Calculated properties

FeCo3Pt2Ni6 (Immm) by DFT-r2SCAN -> V/N 12 Å^3/atom
Li2RaGeTe4 (I-42m) by DFT-HSE06 -> V/N 33 Å^3/atom
Fe<sub>5</sub>Sb<sub>3</sub>As (Imm2, no. 44) by PET-OMat-S (machine-learned potential) -> V/N 16 Å^3/atom
beta-As2Te3 (R-3m) by HSE06+D3 (remark: doubtful: two programs disagree under rVV10) -> V/N 27 Å^3/atom; vs measured: As2Te3 (C2/m): volume 28.35 Å³/atom (300 K, diffraction)
lead tin selenide (PbSn<sub>3</sub>Se<sub>4</sub>) (Cmmm, no. 65) by SG4 -> V/N 26 Å^3/atom
sodium silver thallium selenide (NaAg<sub>2</sub>TlSe<sub>2</sub>) (P-3m1, no. 164) by SevenNet-0 (machine-learned potential) -> V/N 26 Å^3/atom
Cs2K3CuBi2 (R3m) by PET-OMat-S (machine-learned potential) -> V/N 42 Å^3/atom
Zn-Cu-Ag compound Zn<sub>4</sub>CuAg<sub>3</sub> (R-3m, no. 166) by SevenNet-0 (machine-learned potential) -> V/N 16 Å^3/atom
naquite (iron monosilicide) by DFT-r2SCAN -> V/N 11 Å^3/atom
Hf-Ni-Bi compound HfNiBi (Pmma, no. 51) by r²SCAN+D3(BJ) -> V/N 22 Å^3/atom
tin molybdenum platinum selenide (SnMoPtSe<sub>6</sub>) (Cm, no. 8) by rev-vdW-DF2 -> V/N 23 Å^3/atom
SrRhCoAs2 (I-4m2) by PET-OMat-S (machine-learned potential) -> V/N 19 Å^3/atom
strontium gallium phosphide (SrGaP) (Pnma, no. 62) by DFT-r2SCAN -> V/N 24 Å^3/atom
Mn-Pd-Pt-Zn compound MnPd<sub>3</sub>PtZn<sub>3</sub> (Pmmm, no. 47) by DFT-r2SCAN -> V/N 14 Å^3/atom
hafnium titanium sulfide (HfTiS<sub>4</sub>) (P2<sub>1</sub>, no. 4) by DFT-HSE06 -> V/N 19 Å^3/atom
gallium niobate (GaNbO<sub>4</sub>) (P2/c, no. 13) by DFT-PBEsol -> V/N 11 Å^3/atom; vs measured: GaNbO4 (C2): volume 12.59 Å³/atom (diffraction)